Calculated properties

At the PBEsol level, Ge₃N₄ (P31c) ([0001] axis strained uniaxially by +1.2%) shows a calculated min. direct gap of 2.287 eV.

At the GW (G0W0@LDA) level, Cu₄OS (P4̄3m) ([111] axis strained uniaxially by +1%) shows a calculated min. direct gap of 1.734 eV.

According to GW (G0W0@PBE), O₂Sn (P3₂21) has a calculated min. direct gap of 3.215 eV. Measurements on O2Sn (rutile, P42/mnm) find a band gap of 3.8 eV (powder, UV-vis-NIR diffuse reflectance).

According to AM05, O₅TaV (I4mm) (remark: doubtful: the gap is so narrow that the bands may be crossed or inverted) has a calculated min. direct gap of 0.100 eV.

At the GW (G0W0@PBE) level, BaO₆SrZr₂ (P4/mmm) (at 6 GPa) shows a calculated min. direct gap of 4.911 eV.

According to r²SCAN0, HfO₂ (P4₂/nmc) has a calculated min. direct gap of 7.549 eV. Experimentally, HfO2 (monoclinic, P21/c) has a smallest direct gap of 5.61 eV (powder, 300 K, diffuse reflectance).

According to r²SCAN0, HfO₆Pb₂Ti (Pmm2) (biaxially strained by -3% in the (001) plane) has a calculated min. direct gap of 4.624 eV.

At the PBEsol level, CsCl-type RbBr (Pm-3m) shows a calculated min. direct gap of 4.185 eV. Measurements on RbBr (rocksalt, Fm-3m) find a band gap of 7.4 eV.

According to GW (G0W0@PBEsol), tetragonal PbTiO3 (P4mm) has a calculated min. direct gap of 3.971 eV.

According to PBE, In2GeSiO7 (Cm) has a calculated min. direct gap of 2.480 eV.

At the HSE06@PBE level, cubic SZn (+3% (001) biaxial strain, out-of-plane dimension fixed) shows a calculated min. direct gap of 2.814 eV. In the lab, unstrained SZn (β, F-43m) shows a band gap of 3.54 eV (300 K).

According to HSE06@PBE, La2LuAlO6 (C2/m) (+1.6% uniaxial strain along [001], other dimensions held) has a calculated min. direct gap of 6.054 eV.

At the vdW-DF-C09 level, Sr2HfZrN4 (C2/m) (+4.5% uniaxial strain along [100]) (remark: doubtful: the gap is so narrow that the bands may be crossed or inverted) shows a calculated min. direct gap of 0.425 eV.

According to PBE+D3, Cs₂O (R3̄m) (remark: doubtful: it relaxed to a cell whose proportions differ from the given one's by over 8%) has a calculated min. direct gap of 1.662 eV. As measured, it has a smallest direct gap of 2.2 eV (powder, 4.2 K, optical absorption).

At the mBJ level, AlO₆Sc₃ (Cm) (in the unit cell of Ga₃AlO₆) shows a calculated min. direct gap of 3.684 eV.

According to PBE0@PBE, HfO₆Pb₂Zr (Fm3̄m) has a calculated min. direct gap of 4.187 eV.

According to HSE06@PBE, ordered Mg₀.₅Zn₀.₅O (P3m1) (biaxially strained by +0.5% in the (0001) plane) has a calculated min. direct gap of 3.581 eV. When Mg0.5Zn0.5O (alloy, P63mc) is measured, the band gap is 4.5 eV (film).

According to GW (G0W0@PBE), alpha-AlLiO₂ (R3̄m) (+2.4% axial strain along [11̄00] at fixed cross-section) has a calculated min. direct gap of 8.558 eV.

At the r2SCAN level, SiGeO4 (I41md) (+2% uniaxial strain along [001], other dimensions held) shows a calculated min. direct gap of 3.625 eV.

According to HSE06, ordered CdTe₀.₂₅S₀.₇₅ (P4̄3m) ([111] axis strained uniaxially by +2.4%) has a calculated min. direct gap of 1.366 eV.

According to PBE, BaMgNa₂O₈P₂ (P3̄) (biaxially strained by -0.75% in the (0001) plane) has a calculated min. direct gap of 5.359 eV.

According to HSE06@PBE, B₆NP₅ (Cm) ([100], [010] shear strain component = +4.5%) has a calculated min. direct gap of 2.685 eV.

According to PBEsol, ordered Sn₀.₁Si₀.₄Ge₀.₅ (Cm) ([001] axis strained uniaxially by +0.8%) has a calculated min. direct gap of 0.515 eV.

According to PBEsol, γ-N₄Si₃ (Fd3̄m) (at 4.5 GPa) has a calculated min. direct gap of 3.362 eV. In the lab, N4Si3 (γ, spinel, Fd-3m) at ambient pressure shows a band gap of 5.05 eV.

At the B3LYP level, rocksalt NY (Fm3̄m) shows a calculated min. direct gap of 2.078 eV. When it is measured, the smallest direct gap is 1.45 eV (powder, optical absorption edge).

At the HSE06 level, ordered Ge₀.₃₇₅Si₀.₆₂₅ (P3m1) (biaxially strained by -2% in the (0001) plane) shows a calculated min. direct gap of 1.368 eV.

According to PBE0@PBE, a sheet of BiSSbTe₂ has a calculated min. direct gap of 2.381 eV.

At the r2SCAN level, cubic perovskite HfO₃Sr shows a calculated min. direct gap of 4.667 eV. Experimentally, HfO3Sr (Pnma) has a band gap of 6.1 eV (film, spectroscopic ellipsometry).

At the PBEsol0 level, Ge₂SSn₂Te₃ (Cm) shows a calculated min. direct gap of 1.371 eV.

According to PW91, AlIn₂N₄Y (P3m1) (biaxially strained by +2.25% in the (0001) plane) has a calculated min. direct gap of 0.714 eV.

According to PBEsol, Al₂BaO₆Zr (R32) has a calculated min. direct gap of 3.095 eV.

At the mBJ level, ordered Zr₀.₅Hf₀.₅O₂ (P4/mmm) shows a calculated min. direct gap of 4.721 eV.